DFT results

rutile (titanium(IV) oxide) was studied in DFT-PBEsol, where its volume equals 10.3 Å³ per atom. When it is measured, the volume is 10.38 Å³/atom (diffraction).
Na₂Zn₃As₂Te in P6₃mc, No. 186 was studied in DFT-PBE, where its volume equals 23.9 Å³ per atom.
Heusler Ru₂HfAl was studied in DFT-r2SCAN, where its volume equals 15.1 Å³ per atom.
BaSn₄SbSe₄ in R3̄m, No. 166 was studied in DFT-PBE, where its volume equals 30.0 Å³ per atom.
BiO(IO₃) (bismuthyl iodate) in Pca2₁, No. 29 was studied in r2SCAN+rVV10, where its volume equals 14.7 Å³ per atom. When it is measured, the volume is 14.96 Å³/atom (296 K, diffraction).
Within r2SCAN+rVV10, CuS (cupric sulfide) in P3̄m1, No. 164 is found to have a volume of 16.6 Å³ per atom. In the lab, CuS (P63/mmc) shows a volume of 17.01 Å³/atom (diffraction).
Rh3HgInS2 in R-3m was studied in DFT-r2SCAN, where its volume equals 18.1 Å³ per atom.
K2O in Pnma was studied in HSE06+D3, where its volume equals 18.4 Å³ per atom. Experiment gives K2O (Fm-3m) a volume of 22.22 Å³/atom (diffraction).
Ge₂As₂Te₅ in P3̄m1, No. 164 was studied in r2SCAN+rVV10, where its volume equals 27.3 Å³ per atom.
Within DFT-r2SCAN, HfRuSb in F4̄3m, No. 216 is found to have a volume of 20.7 Å³ per atom.
Within DFT-r2SCAN, LaReH₁₀ in P6̄m2, No. 187 is found to have a volume of 7.6 Å³ per atom.
NaPaKr₂Cl₆ in Fm3̄m, No. 225 was studied in r2SCAN+rVV10, where its volume equals 30.7 Å³ per atom.
LiMnSe2 in P3m1 was studied in DFT-r2SCAN, where its volume equals 24.0 Å³ per atom.
Within DFT-r2SCAN, K₄Cu₂Te₅ in Imm2, No. 44 is found to have a volume of 32.7 Å³ per atom.
Within rev-vdW-DF2, AlAsS₄ in I4̄, No. 82 is found to have a volume of 23.4 Å³ per atom.
Cs₂AuF in P2₁/m, No. 11 was studied in r2SCAN+rVV10, where its volume equals 35.1 Å³ per atom.
Within r2SCAN+rVV10, KCaTaS₄ in Pnma, No. 62 is found to have a volume of 30.0 Å³ per atom.
KSnF₃ (potassium trifluorostannate(II)) in Pmmn, No. 59 was studied in r2SCAN+rVV10, where its volume equals 18.9 Å³ per atom. As measured, KSnF3 (P-1) has a volume of 19.00 Å³/atom (293 K, diffraction).
Within optB86b-vdW, ThH₂Br₂ in Cmcm, No. 63 is found to have a volume of 22.5 Å³ per atom.
L21 Ni₂FeAl was studied in DFT-r2SCAN, where its volume equals 11.6 Å³ per atom.
Within DFT-r2SCAN, Lu₃Si₅H in P6̄2m, No. 189 is found to have a volume of 16.7 Å³ per atom.
Within DFT-r2SCAN, CsHoCdTe₃ in Cmcm, No. 63 is found to have a volume of 38.1 Å³ per atom. In experiments on it, the volume is 36.72 Å³/atom (293 K, diffraction).
CsAgMoS₄ in I4̄, No. 82 was studied in r2SCAN+rVV10, where its volume equals 27.3 Å³ per atom.
Within r2SCAN+rVV10, Cs₂CeBr₆ in P3̄m1, No. 164 is found to have a volume of 36.5 Å³ per atom.
Within r2SCAN+rVV10, CsKPdSe2 in Pmmn is found to have a volume of 29.0 Å³ per atom.
Within DFT-r2SCAN, In₂GaAlP₄ in I4̄2m, No. 121 is found to have a volume of 22.9 Å³ per atom.
Within DFT-r2SCAN, CsZn(CO3)F in P3 is found to have a volume of 16.6 Å³ per atom.
Sc₂Co₃Si in R3̄m, No. 166 was studied in DFT-PBE, where its volume equals 13.6 Å³ per atom. In experiments on Sc2Co3Si (P63/mmc), the volume is 13.96 Å³/atom (diffraction).
Within r2SCAN+rVV10, KAuCl3 in C2/m is found to have a volume of 27.2 Å³ per atom.
KMo2TcTe3 in Pm was studied in r2SCAN+rVV10, where its volume equals 26.0 Å³ per atom.
Within DFT-r2SCAN, Rb2MgH2F2 in I4/mmm is found to have a volume of 16.5 Å³ per atom.
NaAlF4 in Cmcm was studied in DFT-r2SCAN, where its volume equals 11.8 Å³ per atom. In experiments on it, the volume is 11.86 Å³/atom (293 K, diffraction).